Simulation summary

BEEF-vdW run on zircon-type neodymium vanadate finished: lattice constant a = 7.447 Å, lattice constant c = 6.497 Å; vs expt.: a = 7.33, c = 6.43 Å (diffraction)
optB88-vdW run on zincblende beryllium sulfide finished: lattice constant a = 4.871 Å; vs expt.: a = 4.89 Å (zincblende, 298 K)
PBE0 run on AlB2-type zirconium diboride finished: lattice constant a = 3.159 Å, lattice constant c = 3.522 Å; vs expt.: a = 3.17 Å (AlB2 type)
r²SCAN0 run on zinc arsenide (Zn3As2) (P42/nmc, #137) finished: lattice constant a = 8.321 Å, lattice constant c = 11.721 Å; vs expt.: a = 8.32, c = 11.76 Å (Zn3P2 type)
r2SCAN meta-GGA run on lanthanum nickel carbide (LaNiC2) (Amm2, #38) finished: lattice constant a = 4.012 Å, lattice constant b = 4.535 Å, lattice constant c = 6.115 Å; vs expt.: a = 3.956, b = 4.563, c = 6.204 Å (on the paper's own axes)
HSE06+D3 run on α-manganese(II,III) oxide (remark: D3 may have made this false) finished: lattice constant a = 5.718 Å, lattice constant c = 9.407 Å; vs expt.: a = 5.76, c = 9.46 Å (hausmannite)
MS2 run on Pd2In3 (P-3m1, #164) finished: lattice constant a = 4.528 Å, lattice constant c = 5.536 Å; vs expt.: a = 4.52, c = 5.49 Å (D5_13)
r²SCAN+D4 run on Ba2SmInSe5 (Cmc21) finished: lattice constant a = 4.308 Å, lattice constant b = 19.004 Å, lattice constant c = 13.372 Å; vs expt.: a = 4.287, b = 18.805, c = 13.25 Å (153 K, diffraction, on the paper's own axes)
revTPSS run on NaBa2Cu3S5 (C2/m, #12) finished: lattice constant a = 16.396 Å, lattice constant b = 5.504 Å, lattice constant c = 10.342 Å, cell angle β = 98.34 degrees
DFT (PBEsol) run on CsSnI3 (Pnma) (remark: it relaxed far from the starting structure) finished: lattice constant a = 8.787 Å, lattice constant b = 12.241 Å, lattice constant c = 8.365 Å; vs expt.: a = 10.35, b = 4.763, c = 17.684 Å (300 K, diffraction, on the paper's own axes)
B3LYP run on AlB2-type hafnium diboride (P6/mmm, #191) finished: lattice constant a = 3.144 Å, lattice constant c = 3.530 Å; vs expt.: a = 3.141 Å (hexagonal)
BEEF-vdW run on α-magnesium bismuthide (P-3m1, #164) finished: lattice constant a = 4.748 Å, lattice constant c = 7.521 Å; vs expt.: a = 4.67, c = 7.4 Å (anti-La2O3 type (D5_2))
r²SCAN+D3 run on Na6Si3OS8 (P21/c) finished: lattice constant a = 6.719 Å, lattice constant b = 14.193 Å, lattice constant c = 17.273 Å, cell angle β = 112.64 degrees
optB88-vdW run on Pd2ZrIn (Fm-3m) finished: lattice constant a = 6.616 Å; vs expt.: a = 6.536 Å (L2_1 Heusler, polycrystal, powder XRD)
r2SCAN meta-GGA run on akermanite dicalcium magnesium disilicate finished: lattice constant a = 7.818 Å, lattice constant c = 4.983 Å; vs expt.: a = 7.84, c = 5.015 Å (åkermanite)
AM05 run on A15 V3Ir (Pm-3n, #223) finished: lattice constant a = 4.723 Å; vs expt.: a = 4.785 Å (Cr3Si type)